DFT results

Crystal; Symmetry; System; Functional; Remark; Result; experiment
Cu₄TiTe₄; I4̄2m; at 4 GPa; DFT-HSE06; -; theoretical lowest direct bandgap 1.841 eV; -
Mg4S2SeTe; Amm2; -; r2SCAN0; -; theoretical lowest direct bandgap 3.533 eV; -
BaMgOPo; P6₃mc; +3% biaxial strain in the (0001) plane, other dimensions held; DFT-PBEsol; -; theoretical lowest direct bandgap 1.700 eV; -
Sr₂CuInO₃Se; P4/nmm; -; evGW0@r2SCAN; -; theoretical lowest direct bandgap 1.514 eV; band gap = 1.88 eV (powder, diffuse reflectance)
ScNaSe₂; R3m; -; DFT-r2SCAN; -; theoretical lowest direct bandgap 2.349 eV; -
Sb₂O₃; Fdd2; -; DFT (LDA); -; theoretical lowest direct bandgap 2.954 eV; Sb2O3 (orthorhombic, Pccn): optical gap = 3.3 eV
Sn₃SSe₅; R3; +2.4% shear strain between [1-100] and [11-20]; GW (G0W0 from HSE06); -; theoretical lowest direct bandgap 1.704 eV; unstrained Sn3SSe5 (alloy, P-3m1): optical gap = 1.41 eV (300 K, piezoreflectance)
Na2InGaS4; I-4; -; SCAN0; -; theoretical lowest direct bandgap 4.312 eV; -
BeHg3TeS3; R3m; -; HSE12; -; theoretical lowest direct bandgap 1.554 eV; -
Ga₂Al₂As₃Sb; Cmm2; -; DFT-r2SCAN; -; theoretical lowest direct bandgap 0.846 eV; -
1T-TiS₂; -; +3.38% shear strain between [11-20] and [1-100]; HSE06+D3(BJ); doubtful; theoretical lowest direct bandgap 0.824 eV; -
ordered Hg₀.₂Zn₀.₈S; I4̄; +1.6% biaxial strain in the (001) plane, other dimensions held; r2SCAN0; -; theoretical lowest direct bandgap 3.361 eV; -
Li₂NaTa₃O₉; P3̄m1; -; DD-r2SCANH; -; theoretical lowest direct bandgap 4.678 eV; -
MgTe; P4₂/mnm; at 1.5 GPa; DFT-HSE06; -; theoretical lowest direct bandgap 3.420 eV; MgTe (F-43m) at ambient pressure: band gap = 3.5 eV (quoted in the Experimental column of Table 1)
Li₂LaO₆I; R3̄; at 8 GPa; M05; -; theoretical lowest direct bandgap 6.527 eV; -
BeZn4S4Te; R3m; -3.6% uniaxial strain along [11-20], other dimensions held; MGGAC; -; theoretical lowest direct bandgap 1.092 eV; -
Bi2S3; R-3c; -; SOGGA; -; theoretical lowest direct bandgap 1.328 eV; Bi2S3 (Pnma): smallest direct gap = 1.7 eV (electrodeposited film)
Ra₂LaSbO₆; R3̄; +1.5% uniaxial strain along [11-20], other dimensions held; DFT-PBEsol; -; theoretical lowest direct bandgap 3.720 eV; -
RbI2; C2/m; -; vdW-DF2; -; theoretical lowest direct bandgap 1.211 eV; -
Zr₂Pt₂GaSb; I4̄2d; -; GLLB-SC; -; theoretical lowest direct bandgap 1.374 eV; -
AlGaSnI6; R3; +1% uniaxial strain along [1-100], other dimensions held; HSE06+D3(BJ); -; "theoretical lowest direct bandgap 2.829 eV; energy relative to the unstrained structure 0.323 meV per atom; uniaxial stress (+ tensile, − compressive) 0.262 GPa"; -
SrCaHf₂O₆; Imm2; -; GW (G0W0 from PBEsol); -; theoretical lowest direct bandgap 5.886 eV; -
RuIn₃; P4₂/mnm; -1.2% biaxial strain in the (110) plane; Hartree-Fock; -; theoretical lowest direct bandgap 5.097 eV; -
alpha-ZnP₂; P4₃2₁2; +3% biaxial strain in the (001) plane; HISS; -; theoretical lowest direct bandgap 2.278 eV; unstrained ZnP2 (P43212): smallest direct gap = 2.46 eV (at an unstated temperature)
PS; C2/c; at 2 GPa; HSE06+D3; -; theoretical lowest direct bandgap 2.758 eV; -
stannite Cu₂CdGeS₄; -; -; HISS+SOC; -; theoretical lowest direct bandgap 2.111 eV; Cu2CdGeS4 (Pmn21): band gap = 2.04 eV (powder, external quantum efficiency edge)
CdZn₅Te₆; P4̄m2; -; DFT-HSE06; -; theoretical lowest direct bandgap 2.071 eV; -
RbTl2NbSe4; I-42m; -; r2SCANh; -; theoretical lowest direct bandgap 2.866 eV; -
Mg2CdO3; Pmmm; -; DFT-HSE06; -; theoretical lowest direct bandgap 3.246 eV; -
In₃BN₃P; P3m1; -1% biaxial strain in the (11-20) plane; HISS; -; "theoretical lowest direct bandgap 0.783 eV; energy relative to the unstrained structure 3.042 meV per atom; mean biaxial stress (tension positive) -3.393 GPa"; -
SrAl₂O₄; P6₃22; -; MS2; -; theoretical lowest direct bandgap 4.057 eV; SrAl2O4 (P21): optical gap = 6.5 eV (onset of fundamental absorption in VUV spectra)
ordered ZnS₀.₂₅Se₀.₇₅; Cm; -1.5% biaxial strain in the (001) plane, other dimensions held; B1WC; -; theoretical lowest direct bandgap 2.483 eV; -